DFT results

crystal & symmetry & method & remark & result & observed \\
\hline
ZrCoSi & P4/nmm & r2SCAN meta-GGA & the magnetic order is undecided & largest atomic moment 0.46 μB; magnetisation 0.00 T; size of the spin polarisation at Fermi level 0.0 %; lead of parallel spins over the best other order -1.1 meV per magnetic atom & - \\
CePtSn & Cmc21 & r2SCAN meta-GGA & - & volume 23.9 Å³/atom & CePtSn (Pna21): volume 23.07 Å³/atom (diffraction) \\
AuCl & Cmcm & r2SCAN, on the structure from r2SCAN+D4, of the electrons alone & - & refractive index in r2SCAN 2.156; birefringence in r2SCAN 0.426 & - \\
perovskite MnGeO$_3$ & - & r2SCAN meta-GGA & - & largest atomic moment 4.14 μB; magnetisation 0.00 T; lead of parallel spins over the best other order -29.2 meV per magnetic atom & MnGeO3 (orthopyroxene (enstatite type), Pbca): ordered moment 4.27 μB (for Mn, 1.1 K, second Mn sublattice, neutron diffraction) \\